Compound & Symmetry & System & experimental value & Method & Remark & Result \\
\hline
V-Pt compound V$_2$Pt & No. 69 & - & - & DFT-PBEsol & - & atomic volume 14 Å³/atom \\
W$_3$Ru$_2$C$_2$N$_3$ & No. 187 & - & - & MACE-MPA-0 (machine-learned potential) & - & C$_{11}$ 496.6 GPa; C$_{12}$ 244.5 GPa; C$_{13}$ 185.3 GPa; C$_{33}$ 622.0 GPa; C$_{44}$ -4.01 GPa \\
sodium lithium cesium sulfide (NaLiCs$_2$S$_2$) & No. 12 & - & - & DFT-PBEsol & - & crystallographic density D$_x$ 3.087 g/cm³; avg. NN distance r$_{NN}$ 2.699 Å; a-axis length 8.194 Å; lattice parameter b 6.888 Å; c lattice constant 6.876 Å; conventional-cell β 93.81 ° \\
Co-Pd-Ni compound CoPdNi$_4$ & No. 156 & +1.2% axial strain in the [11$\bar{2}$0] direction & - & DFT-r2SCAN & - & lowest Γ-point phonon frequency excluding acoustic modes (imaginary reported as negative) 62.42 cm⁻¹ \\
AuRb$_4$I$_2$Cl & No. 10 & - & - & DFT-r2SCAN & doubtful & harmonic mean of the directional hole effective masses 2.208 mₑ \\
GaIn$_2$PSb$_2$ & No. 115 & in the unit cell of In$_2$GaAsSb$_2$ & - & DFT-HSE06 & - & computed E$_g$^dir 0.178 eV \\
H$_5$NCl$_2$ & No. 44 & under 4 GPa & - & rVV10 & - & lowest Γ-point phonon frequency excluding acoustic modes (imaginary reported as negative) 123.8 cm⁻¹ \\
zinc-blende ZnTe & - & -1.2% axial strain in the [110] direction & unstrained ZnTe (F-43m): band gap = 2.26 eV & DFT-PBEsol & - & computed E$_g$^dir 1.222 eV \\
Bi$_2$Zn$_2$SrBa$_3$Sb$_2$ & No. 6 & - & - & DFT-HSE06 & - & heat of formation -0.9 eV atom⁻¹ \\
copper silver cobalt bromide (CuAgCoBr$_4$) & No. 82 & - & - & DFT-HSE06 & - & largest normal-mode wavenumber at the simulation cell's Brillouin-zone center 231.6 cm⁻¹; maximum spin magnetic moment on a single atom 2.657 Bohr magnetons; ΔE$_{mix}$ vs. I$\bar{4}$2m Cu$_2$CoBr$_4$ and I$\bar{4}$2m Ag$_2$CoBr$_4$ 0.781 meV atom⁻¹ \\
mercury rhodium nickel carbide (HgRh$_2$NiC) & No. 123 & - & - & rev-vdW-DF2 & - & atomic volume 13 Å³/atom \\
Pd-Au compound PdAu$_7$ & No. 225 & - & - & EAM (force field) & - & lowest Γ-point phonon frequency excluding acoustic modes (imaginary reported as negative) 51.71 cm⁻¹ \\
Ta-V compound Ta$_4$V$_3$ & No. 191 & - & - & r2SCAN+SOC & - & DOS near E$_F$ (about ±0.2 eV) 0.888 states/eV per atom \\
Mg-Pt-Ni-Zn compound MgPtNiZn & No. 119 & - & - & v2-sregTM & - & DOS near E$_F$ (about ±0.2 eV) 0.290 states/eV per atom; mean Fermi speed 8.116 10⁵ m/s \\
Fe-Mn-Pt-Ni compound FeMn$_2$Pt$_2$Ni$_4$ & No. 71 & - & - & DFT-PBEsol & not the ground state & crystallographic density D$_x$ 12.24 g/cm³; avg. NN distance r$_{NN}$ 2.509 Å; a-axis length 3.559 Å; lattice parameter b 7.702 Å; c lattice constant 7.830 Å; average nearest-neighbor distance around Pt (CN = 12) 2.590 Å \\
PtNi5 & P-6m2 & - & - & MS-B86bl & doubtful: the cell isn't fully relaxed & magnetic moment per atom 0.7 μ_B/atom \\